DFT results

In experiments on MnGa2S4 (I-4), the band gap is 3.75 eV (single crystal, along c, spectroscopic ellipsometry). Calculations on MnGa2S4 (Pna21) with r2SCAN meta-GGA yield a theoretical band gap of 2.32 eV.

Measurements on MnTiO3 (R-3) find a formation enthalpy of -1359 kJ/mol (hexagonal, 298 K). With r2SCAN+U, we obtain for pyrophanite (manganese(II) titanate) a formation energy of -2.84 eV/atom.